{"formula": "BiSeS", "sg": "C2/m", "xc": "HSE06@PBE", "calculated direct band gap [eV]": 1.520}
{"formula": "PbCO₄", "sg": "P4/nbm", "xc": "GGA-PBE", "remark": "doubtful: the average over energy may be far from the value at the Fermi level itself, and can even change the other way", "density of states within about 0.4 eV of the Fermi energy [states/eV per atom]": 0.683}
{"formula": "NiTiGeSi", "sg": "Pm", "xc": "GGA-PBE", "formation enthalpy [eV atom⁻¹]": -0.37}
{"formula": "Mn-Fe-Ga compound Mn₃Fe₃Ga₂", "sg": "C2/m", "xc": "GGA-PBEsol", "formation enthalpy [eV atom⁻¹]": -0.05}
{"formula": "ordered Cd₀.₅Zn₀.₅Se", "sg": "P3m1", "xc": "DFT-LDA", "calculated band-gap energy [eV]": 0.62, "experiment": "Cd0.5Zn0.5Se (alloy, F-43m): band gap 2.1 eV (experimental value quoted from Adachi's 2009 compilation)"}
{"formula": "Al3B4N7", "sg": "Cm", "case": "at 2 GPa", "xc": "rVV10", "remark": "doubtful", "effective mass of electrons [m_0]": 0.47}
{"formula": "Fe-Co-Pt compound Fe₂CoPt", "sg": "Cmmm", "xc": "EAM (force field)", "VRH shear modulus G [GPa]": 43.91, "Young's modulus (Voigt–Reuss–Hill average) [GPa]": 121.3, "Poisson's ratio from the Hill-averaged bulk and shear moduli": 0.382, "longitudinal acoustic velocity (polycrystalline average) [km s⁻¹]": 4.246, "S-wave velocity of the polycrystalline material [km s⁻¹]": 1.857, "ΘD (elastic) [K]": 273.2}
{"formula": "AlB₂N₃", "sg": "Cm", "xc": "GGA-PBE", "minimum optical phonon frequency ω_min at the Γ point (imaginary modes negative) [cm-1]": 158.0, "mean high-frequency relative permittivity": 4.822}